Calculated properties

## Au2SnSb3 (R-3)
r²SCAN+rVV10 results
volumetric mass density: 9.76 g/cm³
energy relative to competing phases: 26 meV atom⁻¹
cohesive energy: 3.31 eV/atom
density of states at the Fermi level: 0.44 per eV per atom

## orthorhombic LiPa3S8 (Amm2, #38)
HSE06 with spin-orbit coupling results
calculated electronic band gap: 1.74 eV

## orthorhombic BaCaSn (Pnma, #62)
DFT-r2SCAN results
ε∞: 14.14
lowest zone-centre optical mode frequency: 53 1/cm
ω_max(Γ) with LO–TO splitting: 178 1/cm

## cubic Li2PdGa (F-43m, #216)
DFT-PBEsol results
resistivity of a square wire of width 8 nm at 300 K: 19.7 μΩ·cm

## cubic FeIr4Zn3 (Im-3m, #229)
DFT-r2SCAN results
maximum local magnetic moment: 3.31 μB
saturation magnetic polarisation Js: 0.00 T
absolute value of the spin polarization at EF: 0.0 %
magnetic energy difference ΔE = E_other − EFM (lowest-energy other order): -197 meV per magnetic atom

## ScSe (P63/mmc)
DFT-PBEsol results
intrinsic resistivity at 300 K: 34.3 μΩ·cm

## rhombohedral KAsF6 (R-3, #148)
r²SCAN+rVV10 results
remark: without LO-TO splitting
top zone-centre optical mode: 692 1/cm
expt.: highest zone-centre phonon 703 cm⁻¹ (powder, infrared absorption)

## ferroelectric NaNO2
DFT-HSE06 results
calculated electronic band gap: 4.40 eV
expt.: optical gap 3.14 eV (single crystal, 298 K, approximate, optical absorption edge)

## HfSiS (P4/nmm)
r²SCAN+rVV10, for the best-conducting or the mean polarisation results
energy of the lowest-lying plasmon mode for the most conducting or the mean polarization: 21.00 eV

## GaSeBr (P63mc)
derived from a calculation of effective masses (r²SCAN on HSE06+D3's structure, without spin-orbit coupling) results
average in-plane electron effective mass (r2SCAN): 0.16 m_e

## MgSc6S8 (Fm-3m)
DFT-PBEsol results
volumetric mass density: 3.38 g/cm³
density of states at the Fermi level: 0.29 per eV per atom

## rhombohedral KNbN2 (R-3m, #166)
r²SCAN+rVV10 results
volumetric mass density: 4.89 g/cm³
energy relative to competing phases: 79 meV atom⁻¹
cohesive energy: 5.27 eV/atom

## tetragonal LuMgNiIn4 (P4/mmm, #123)
DFT-r2SCAN results
cell volume per atom: 21.3 Å³ per atom

## tetragonal YCd2In (P4/mmm, #123)
DFT-r2SCAN results
r2SCAN resistivity of a square wire of width 8 nm at 300 K: 30.9 μΩ·cm

## monoclinic K2Li2(SeO3)(SeO4) (Pc, #7)
DFT-r2SCAN results
calculated minimum vertical gap between the valence and conduction bands: 4.41 eV

## orthorhombic Sr2Mg2In (Immm, #71), wavelength: 350, thickness: 10
DFT-PBEsol results
CIE 1976 colour parameter b*: 2
C*ab: 2
solar absorptivity of a planar surface: 34 %
daylight transmittance at a film thickness of 10 nm: 36 %
spectral bandwidth of optical hyperbolicity: 0.00 eV
350 nm reflectivity contrast between light polarizations: 8 points